Simulation summary

PBE predicts that trigonal ordered In<sub>0.5</sub>Al<sub>0.5</sub>P<sub>0.5</sub>Sb<sub>0.5</sub> (P3m1) has a lattice constant a of 4.301 Å, a lattice constant c of 7.049 Å, a density of 4.331 g/cm³ and a mean distance to the nearest neighbour of 2.516 Å. MACE-MPA-0 (machine-learned potential) gives orthorhombic ordered Mg<sub>0.5</sub>Zn<sub>0.5</sub>O (Pmn2<sub>1</sub>) a shear modulus (Hill average) of 43.49 GPa and a Young's modulus (Hill average) of 117.0 GPa. PET-OMAD-S+D3(BJ) (machine-learned potential) gives trigonal BaAlSiH (P3m1) (biaxially strained by +2% in the (10-10) plane) a volume of 20.0 Å³ per atom. LDA predicts that monoclinic Ge<sub>2</sub>In<sub>2</sub>STe<sub>4</sub> (Cm) (under 8 GPa) has a volume of 23.5 Å³ per atom. PET-OMat-S (machine-learned potential) predicts that rhombohedral ordered AlAs<sub>0.25</sub>Sb<sub>0.75</sub> (R3m) has a volume of 28.5 Å³ per atom. PBEsol predicts that rhombohedral Ti<sub>5</sub>W<sub>3</sub>C<sub>4</sub> (R3m) (biaxially strained by +1% in the (0001) plane) has a calculated band gap of 0.00 eV. PBEsol gives orthorhombic ordered Zr<sub>0.5</sub>Ti<sub>0.5</sub>Si<sub>2</sub> (F222) (+3% [001] uniaxial strain, lateral dimensions fixed) a mean distance to the nearest neighbour of 2.641 Å, a shortest distance from Ti to its first shell of neighbours of 2.672 Å and a longest distance from Ti to its first shell of neighbours of 2.885 Å. revPBE+D3 predicts that monoclinic ordered Sn<sub>0.5</sub>Ge<sub>0.5</sub>O<sub>2</sub> (P2<sub>1</sub>/c) (biaxially strained by -0.5% in the (001) plane) has a calculated band gap of 0.63 eV. PW91 gives orthorhombic ordered In<sub>0.5</sub>Al<sub>0.5</sub>P<sub>0.5</sub>As<sub>0.5</sub> (Pmm2) (biaxially strained by -1.5% in the (001) plane) a volume of 24.3 Å³ per atom. PBEsol predicts that rhombohedral TiVO<sub>3</sub> (R3c) has an energy of formation of -2.69 eV per atom. PBE+U gives orthorhombic SmLaRh<sub>2</sub>Ni<sub>2</sub> (Imm2) (using the SmLaRh<sub>2</sub>Pt<sub>2</sub> cell parameters) a density of states within about 0.2 eV of the Fermi level of 0.717 states/eV per atom, a spin polarisation near the Fermi level of 15.79 % and a largest spin moment on one atom of 5.863 μB. MACE-MPA-0 (machine-learned potential) gives trigonal Li<sub>2</sub>Ca<sub>2</sub>Mg<sub>2</sub>O<sub>5</sub> (P-3m1) a volume of 11.0 Å³ per atom. PBEsol gives hexagonal Ba<sub>3</sub>P (P6<sub>3</sub>/mcm) (remark: without LO-TO splitting) a top optical phonon of 251 cm⁻¹. PBEsol predicts that Hf2NbN3 (P-3m1) has a volume of 11.0 Å³ per atom. PBE predicts that cubic HfNF (F-43m) (-3.6% [111] uniaxial strain, lateral dimensions fixed) has an energy relative to the unstrained cell of 13.05 meV/atom and a uniaxial stress, positive in tension of -10.66 GPa. rSCAN gives a sheet of C (+1.5% biaxial strain in its plane) an energy relative to the unstrained cell of 13.74 meV/atom and a mean in-plane stress, positive in tension of 6.127 N/m. MEAM (force field) predicts that tetragonal Fe<sub>4</sub>CoNi<sub>3</sub> (P4mm) (remark: without LO-TO splitting) has a top optical phonon of 288 cm⁻¹. PBEsol predicts that ScCu2InO4 (C2/m) (+3.6% biaxial strain in the (100) plane) has a longest distance from O to its first shell of neighbours of 1.818 Å and a strain normal to the (100) plane of -2.298 %. PBEsol gives monoclinic ordered Hf<sub>0.5</sub>Ti<sub>0.5</sub> (C2) an energy of formation of 0.02 eV per atom. PBE predicts that tetragonal Ni<sub>4</sub>MnFe<sub>3</sub> (I4/mmm) has a net moment of 1.73 μB per atom. PBEsol gives trigonal Sc<sub>3</sub>InAl<sub>2</sub>N<sub>6</sub> (P3m1) (under 8 GPa) a lowest optical phonon at the zone centre (negative if imaginary) of 99.12 cm⁻¹. PET-OMat-S (machine-learned potential) predicts that orthorhombic InGa<sub>2</sub>As<sub>3</sub> (Imm2) (under 1.5 GPa) has a volume of 25.0 Å³ per atom. MACE-MPA-0+D3(BJ) (machine-learned potential) gives orthorhombic MgSiP<sub>2</sub>O<sub>8</sub> (Amm2) a volume of 10.2 Å³ per atom. MACE-MPA-0 (machine-learned potential) predicts that YTaO4 (P-4m2) (at 2.5 GPa) has a volume of 11.5 Å³ per atom. Experimentally, YTaO4 (P2/c) at ambient pressure has a volume of 12.22 Å³/atom (diffraction). PBE gives orthorhombic CsYCdSe<sub>3</sub> (Cmcm) (biaxially strained by -2% in the (010) plane) a calculated band gap of 2.04 eV. Measurements on CsYCdSe3 (Cmcm) find an optical gap of 2.54 eV (for light along the 11.1 Å axis, at an unstated temperature, by optical absorption, on a single crystal). PET-MAD-S 1.6 (machine-learned potential) predicts that W2MoSe9 (P-3m1) (remark: without LO-TO splitting) has a top optical phonon of 320 cm⁻¹. r2SCAN gives HfTiZr2O8 (P-1) (-1.5% biaxial strain in the (001) plane) an energy relative to the unstrained cell of 6.612 meV/atom and a mean in-plane stress, positive in tension of -5.645 GPa. PBE+D3(BJ) predicts that rhombohedral ordered InTe<sub>0.5</sub>Se<sub>0.5</sub> (R3m) (biaxially strained by -1.5% in the (0001) plane) (remark: doubtful: the gap is so narrow that the bands may be inverted) has a hole mass (harmonic mean over directions) of 0.096 m_e. PBEsol predicts that TiBiSc2O6 (R3) (remark: doubtful) has a lattice constant c of 14.31 Å. PW91 predicts that orthorhombic Ca<sub>2</sub>Ga<sub>2</sub>O<sub>5</sub> (Ima2) has a calculated smallest direct gap of 2.180 eV. GFN1-xTB (tight binding) gives monoclinic ordered Hf<sub>0.25</sub>Zr<sub>0.5</sub>Ti<sub>0.25</sub>Se<sub>2</sub> (P2/m) (biaxially strained by -0.5% in the (100) plane) a density of states within about 0.4 eV of the Fermi level of 0.765 states/eV per atom. PBEsol predicts that rutile titanium dioxide (P4<sub>2</sub>/mnm) (biaxially strained by +1.2% in the (001) plane) has a strain normal to the (001) plane of -0.737 %.